{"formula": "Na1 S1 Sc1 Se1", "sg": "No. 160", "xc": "SevenNet-0 (machine-learned potential)", "remark": "without LO-TO splitting", "maximum zone-center phonon frequency (no LO-TO splitting) [1/cm]": 282}
{"formula": "HfSSe", "sg": "P63mc", "xc": "DD-RSH-CAM", "calculated direct band gap [eV]": 2.350}
{"formula": "Au2 Co1 Nb1", "sg": "No. 123", "xc": "SevenNet-0 (machine-learned potential)", "remark": "doubtful: it relaxed to a cell whose proportions differ from the given one's by over 8%", "elastic constant C44 [GPa]": 45.45, "Poisson's ratio (Voigt–Reuss–Hill average)": 0.411, "polycrystalline longitudinal sound velocity [km/s]": 4.316, "shear sound speed (polycrystalline) [km/s]": 1.679, "Debye temperature from elastic constants [K]": 223.9}
{"formula": "Mg2CdZnO4", "sg": "P3m1", "case": "-1.2% biaxial strain in the (0001) plane", "xc": "rSCAN", "calculated bandgap [eV]": 1.19}
{"formula": "yttrium ruthenate pyrochlore", "case": "uniaxial [001] strain of -1.5%", "xc": "mTASK", "density of states within about 0.4 eV of the Fermi energy [states/eV per atom]": 0.190, "electron spin polarization in an energy window around E_F [%]": -99.03, "largest on-site spin moment [μB]": 1.699, "lab value": "unstrained Y2Ru2O7 (cubic pyrochlore, Fd-3m): ordered moment = 1.36 μB (for Ru, neutron powder diffraction)"}
{"formula": "Pd1 Ru3 Sc4", "sg": "No. 65", "xc": "DFT (LDA)", "density of states within about 0.2 eV of the Fermi energy [states/eV per atom]": 0.531}
{"formula": "Co8 Ir2 Ni1 Ru1", "sg": "No. 5", "xc": "DFT-PBEsol", "net spin moment [μB/atom]": 0.99}
{"formula": "Rh2Pt5", "sg": "C2/m", "case": "+2% uniaxial strain along [100]", "xc": "LDA (VWN)", "calculated bandgap [eV]": 0.00}
{"formula": "In4Al3NAs6", "sg": "R3m", "case": "+1.5% biaxial strain in the (0001) plane", "xc": "PET-OMAD-S+D3(BJ) (machine-learned potential)", "mean atomic volume [Å³ per atom]": 23.7}
{"formula": "Mg4 O16 Te3 W1", "sg": "No. 5", "case": "-3% biaxial strain parallel to (001), zero out-of-plane strain", "xc": "RS-DDH", "calculated direct band gap [eV]": 5.330}
{"formula": "Ir3 Ru1 Te8", "sg": "No. 148", "xc": "SevenNet-0 (machine-learned potential)", "elastic constant C44 [GPa]": 35.48, "Poisson's ratio (Voigt–Reuss–Hill average)": 0.366, "polycrystalline longitudinal sound velocity [km/s]": 4.078, "shear sound speed (polycrystalline) [km/s]": 1.872, "Debye temperature from elastic constants [K]": 220.6}
{"formula": "YAgGa", "sg": "C2/m", "xc": "DFT-r2SCAN", "Debye temperature from elastic constants [K]": 300.5}
{"formula": "Co1 Fe2 Pd3", "sg": "No. 10", "xc": "EAM (force field)", "min. optical phonon freq. at Γ (imag. as negative) [1/cm]": 72.43}
{"formula": "cinnabar-type mercuric selenide", "case": "fixed HgS cell", "xc": "GW (G₀W₀@PBE)", "calculated direct band gap [eV]": 1.145, "lab value": "unstrained HgSe (F-43m): band gap = 0.0 eV (zero-gap material)"}
{"formula": "Gd6GeTe3Se2", "sg": "C2/m", "xc": "DFT-r2SCAN", "remark": "not the ground state", "polycrystalline longitudinal sound velocity [km/s]": 3.842, "shear sound speed (polycrystalline) [km/s]": 2.173, "Debye temperature from elastic constants [K]": 237.5}
{"formula": "C2H2Cl4", "sg": "No. 14", "xc": "r²SCAN+rVV10", "remark": "doubtful", "hole conductivity effective mass (directional harmonic mean) [m_0]": 2.819}